Simulation summary

With PET-OMat-S (machine-learned potential), we obtain for a tellurium-on-antimony substitution (next to 1 Al and 3 B) in AlBSb$_2$ (space group P3m1) (1 out of 18) an energy of substitution of 0.57 eV.
Calculations on a neutral vacant molybdenum site in MoCaBa$_2$O$_6$ (space group I4/m) (40-atom supercell) with PBE+U yield a net spin magnetisation per cell of 6.001 Bohr magnetons and a largest single-site spin moment (m$_{max}$) of 0.775 Bohr magnetons.
With r²SCAN, we obtain for a hafnium-on-zirconium substitution in C16 NiZr$_2$ (space group I4/mcm) (1 out of 16) (remark: doubtful: it includes the strain energy of another functional's geometry) an energy of substitution of 0.00 eV.
Calculations on an indium-on-chromium substitution in rutile-type CrO$_2$ (1 out of 8) with revPBE (remark: doubtful: the average over energy may be far from the value at the Fermi level itself, and can even change the other way) yield a spin polarization P close to the Fermi level of 99.37 %.
With r²SCAN, we obtain for Sb substituting for Pt in PtSeTe (space group P3m1) (1 in 9) an electronic DOS in a window of about ±0.4 eV centered on the Fermi energy of 0.268 states/eV per atom.
Calculations on SnGe$_3$Si$_8$ (space group C2) with PET-OMAD-S (machine-learned potential) yield an arithmetic mean of the Voigt and Reuss shear moduli of 43.62 GPa, a VRH-averaged elastic modulus E of 110.0 GPa, a maximum phonon frequency at Γ (simulation cell) of 465.4 cm^-1, a GeSi$_2$–SnSi$_2$ mixing energy (I$\bar{4}$m2 endmembers as reference) of 8.615 meV per atom, a ν$_H$ of 0.261 and an estimated Vickers hardness (empirical correlation) of 6.587 GPa.
Calculations on a free-standing 2D crystal of TiZrS$_6$ (space group Pm) (2 layers thick) with PBE+D3(BJ) yield a mean nearest-neighbour distance of 2.300 Å, a geometric thickness (center to center of the outermost atoms) of 14.55 Å and an avg. interlayer spacing of 8.749 Å.
With GGA-PBE, we obtain for D023 Al$_3$Ti (100) (space group I4/mmm) (5.8 Å thick layer) a mean nearest-neighbour distance of 2.757 Å, a vertical distance between the film's topmost and bottommost nuclei of 4.167 Å and a shortest interatomic distance of 2.707 Å.
Calculations on SnGe$_2$N$_4$ (space group P2$_1$/m) with HSE06@PBE yield a calculated maximum gap around the Fermi energy of 2.529 eV and a calculated energy gap between occupied and unoccupied states of 2.529 eV.
With r²SCAN, we obtain for a sheet of Y2Se3 (space group R-3m) (1 layer) a calculated minimum direct energy gap of 2.902 eV.
Calculations on neutral interstitial oxygen in WNbS$_2$Se$_2$ (space group P$\bar{6}$m2) (24-atom simulation cell, with respect to the elemental phases) with PBE+D3(BJ) yield a formation enthalpy of -0.46 eV.
Calculations on the (010) surface of PdSeS (space group P21/c) (8.5 Å film) with HSE yield an ionisation energy of 5.28 eV.
Calculations on Ge substituting for Sb in paraelectric SbSI (space group Pnma) (1 in 8) with r2SCAN+D3(BJ) yield an energy of substitution of 0.91 eV.
Calculations on a free-standing 2D crystal of GaInSeTe with GGA-PBE (remark: doubtful) yield an ionisation energy of 5.83 eV.
Calculations on C49-TiSi$_2$ (100) (3.5 Å thick layer) with LDA yield an electronic DOS in a window of about ±0.2 eV centered on the Fermi energy of 1.230 states/eV per atom.
With LDA, we obtain for a neutral copper antisite on the aluminum site in SnAlCu$_2$ (space group P$\bar{6}$m2) (32-atom simulation cell, with respect to the elemental phases) (remark: doubtful: it includes the strain energy of another functional's geometry) a formation enthalpy of 1.41 eV.
Calculations on O1-NiO$_2$ (space group P$\bar{3}$m1) with HSEsol yield a calculated minimum direct energy gap of 2.389 eV.
With LDA, we obtain for a free-standing 2D crystal of PtSnS$_2$Se$_2$ (space group C2/m) (3 layers thick) a directionally averaged hole effective mass (harmonic mean) of 0.327 m_e.
With GGA-PBE, we obtain for a neutral vacant strontium site in cubic perovskite TiSrO$_3$ (40-atom supercell) an average outward breathing displacement of the defect's nearest neighbours of 0.075 Å and a maximum atomic displacement in the host lattice of 0.075 Å.
With r²SCAN, we obtain for IrMo$_3$O$_8$ (space group R$\bar{3}$) an electronic DOS in a window of about ±0.4 eV centered on the Fermi energy of 0.218 states/eV per atom, a spin polarization P close to the Fermi level of 85.28 % and a largest single-site spin moment (m$_{max}$) of 1.081 Bohr magnetons.
With HSE06@PBE, we obtain for GaAs (110) (10.0 Å thick layer) a calculated VBM–CBM gap of 1.36 eV. As measured, bulk GaAs (F-43m) has a band gap of 1.42 eV (300 K).
Calculations on a neutral vacant indium site in InSb (32-atom host supercell, Sb-rich regime) with LDA (remark: doubtful: it includes the strain energy of another functional's geometry) yield a formation enthalpy of 2.57 eV.
With PW91, we obtain for a neutral vacant molybdenum site in MoTaMg$_2$O$_6$ (space group R3) (40-atom simulation cell, with respect to the elemental phases) (remark: not the ground state; doubtful: it includes the strain energy of another functional's geometry) a formation enthalpy of 0.51 eV.
Calculations on CaB$_6$ (110) (space group Pm$\bar{3}$m) (14.6 Å thick layer) with HSE yield a calculated VBM–CBM gap of 0.00 eV. As measured, bulk CaB6 (cubic hexaboride, Pm-3m) has a band gap of 1.15 eV (single crystal, ARPES combined with RIXS and x-ray absorption).